crystal	space group	case	functional	remark	result	expt.
Li2TaNbO6	R3	2 + 2 superlattice	PBE	-	volume 10.8 Å³/atom	-
WSeTe	-	sheet	LDA	doubtful	ionization potential 4.71 eV	-
HgAl2S4	I-4	-	MACE-MPA-0 (machine-learned potential)	-	formation energy -0.83 eV/atom	-
WMoS2TeSe	P3m1	SL with (m, n) = (1, 1)	GW (G0W0@LDA)	doubtful	theoretical band gap 1.03 eV	-
Zr3CN	R3m	-	PET-OMat-S (machine-learned potential)	-	volume 15.2 Å³/atom	-
FeCoPd2B4	Pm	-	LDA	-	mean distance from Pd to its 4 nearest neighbours 2.236 Å	-
AsSbSe2Te	-	two-dimensional crystal, bilayer, one layer rotated by 180°, Se directly above As	HSE06@PBE	doubtful	theoretical smallest direct gap 0.884 eV	-
CuGaSeS	I212121	SL with (m, n) = (3, 3)	PBE	-	volume 20.9 Å³/atom	-
CoPd	R-3m	SL with (m, n) = (1, 1)	MEAM (force field)	-	volume 13.2 Å³/atom	-
TaMo	P4/mmm	SL with (m, n) = (3, 3)	PBEsol	-	density of states within about 0.4 eV of the Fermi level 0.652 states/eV per atom; Drude plasma energy (mean over directions) 6.878 eV; Drude plasma energy (in the basal plane) 7.351 eV; Drude plasma energy (along c) 5.817 eV; resistivity times mean free path, ρλ (mean over directions) 7.765 10⁻¹⁶ Ω m²; resistivity times mean free path, ρλ (in the basal plane) 6.804 10⁻¹⁶ Ω m²	-
Zr4C2SeS	P-3m1	SL with (m, n) = (2, 2)	PBEsol	doubtful: differences from other cells or methods may come from unequal k-meshes, smearings or other settings	density of states within about 0.4 eV of the Fermi level 0.214 states/eV per atom	-
hexagonal-diamond Ge	-	-	PBEsol	-	lattice constant a 4.008 Å; lattice constant c 6.601 Å; density 5.255 g/cm³; mean distance to the nearest neighbour 2.458 Å; mean distance from Ge to its 4 nearest neighbours 2.461 Å	Ge (P63/mmc): a = 3.986, c = 6.577 Å (nanostructure, synchrotron X-ray diffraction); Ge (diamond cubic, Fd-3m): density = 5.323 g/cm³ (293 K)